DFT results

With r²SCAN, we obtain for Ca$_4$IrO$_6$ (#167) an average volume per atom of 13 A^3/atom. Experimentally, it has a volume of 12.59 Å³/atom (293 K, diffraction).
With r²SCAN, we obtain for Au$_2$P$_3$ (#12) an average volume per atom of 19 A^3/atom. As measured, Au2P3 (C2/m) has a volume of 18.77 Å³/atom (diffraction).
Calculations on Cu$_2$Cr$_3$SnS$_8$ (#166) with r²SCAN yield an average volume per atom of 18 A^3/atom.
Calculations on Sr$_4$Sn$_3$O$_{10}$ (#139) with r²SCAN yield an average volume per atom of 14 A^3/atom.
Calculations on CaPdP$_2$O$_7$ (#74) with r²SCAN yield an average volume per atom of 13 A^3/atom.
Calculations on Y$_2$CoPdO$_6$ (#14) with r²SCAN+U yield an average volume per atom of 11 A^3/atom.
With r²SCAN+rVV10, we obtain for ZnC$_2$S$_2$O$_6$F$_6$ (#148) an average volume per atom of 12 A^3/atom.
With r²SCAN, we obtain for Pr$_3$SbO$_7$ (#63) an average volume per atom of 15 A^3/atom.
Calculations on Sr3GeO5 (I4cm) with r²SCAN yield an average volume per atom of 15 A^3/atom.
Calculations on LiLa$_4$NiO$_8$ (#65) with r²SCAN+U yield an average volume per atom of 13 A^3/atom.
With r²SCAN, we obtain for RhP$_3$ (#204) an average volume per atom of 16 A^3/atom.
Calculations on Ca2PdO4 (Pbam) with r²SCAN yield an average volume per atom of 12 A^3/atom.
Calculations on CsAuF$_6$ (#148) with r²SCAN yield an average volume per atom of 18 A^3/atom.
Calculations on SrMn2(P2O7)2 (P-1) with r²SCAN+U yield an average volume per atom of 12 A^3/atom.
Calculations on Ge5Se6 (C2/m) with r²SCAN yield an average volume per atom of 23 A^3/atom.
Calculations on Ca3Sn2O7 (Cmcm) with r²SCAN yield an average volume per atom of 13 A^3/atom.
Calculations on Bi$_{12}$NbO$_{20}$ (#197) with r²SCAN yield an average volume per atom of 17 A^3/atom.
With r²SCAN, we obtain for Zn$_3$Sb$_4$O$_6$F$_6$ (#217) an average volume per atom of 14 A^3/atom. Experimentally, it has a volume of 14.14 Å³/atom (293 K, diffraction).
Calculations on WMo3Se4S4 (P3m1) with r²SCAN+rVV10 yield an average volume per atom of 19 A^3/atom.
With r²SCAN, we obtain for Ca$_2$MgN$_2$ (#14) an average volume per atom of 16 A^3/atom.
Calculations on SrPdTeO$_6$ (#149) with r²SCAN yield an average volume per atom of 14 A^3/atom.
With r²SCAN+rVV10, we obtain for KTlO (#12) an average volume per atom of 23 A^3/atom. In the lab, it shows a volume of 23.41 Å³/atom (diffraction).
Calculations on ZnBeSi$_2$N$_4$ (#82) with r²SCAN yield an average volume per atom of 9 A^3/atom.
Calculations on Ag2CdZn3Ga2S8 (P1) with r²SCAN yield an average volume per atom of 21 A^3/atom.
With r²SCAN+U, we obtain for K$_2$NaFeO$_3$ (#67) an average volume per atom of 16 A^3/atom.
Calculations on C$_8$H$_4$N$_4$O$_2$Pb (#20) with r²SCAN+rVV10 yield an average volume per atom of 12 A^3/atom. Experimentally, it has a volume of 12.18 Å³/atom (296 K, diffraction).
Calculations on Co$_2$AlSi$_2$ (#164) with r²SCAN yield an average volume per atom of 12 A^3/atom.
Calculations on ZrSnO$_4$ (#65) with r²SCAN yield an average volume per atom of 13 A^3/atom.
With r²SCAN+U, we obtain for LiFeP$_2$O$_7$ (#4) an average volume per atom of 12 A^3/atom. In experiments on LiFeP2O7 (P21), the volume is 11.51 Å³/atom (diffraction).
With r²SCAN, we obtain for LiSrPO$_4$ (#169) an average volume per atom of 13 A^3/atom.
Calculations on La$_2$GeI$_2$ (#166) with r²SCAN+rVV10 yield an average volume per atom of 37 A^3/atom. When it is measured, the volume is 37.51 Å³/atom (diffraction).
Calculations on LiCoPO$_4$ (#15) with r²SCAN+U yield an average volume per atom of 10 A^3/atom. When LiCoPO4 (Pnma) is measured, the volume is 10.15 Å³/atom (243 K, diffraction).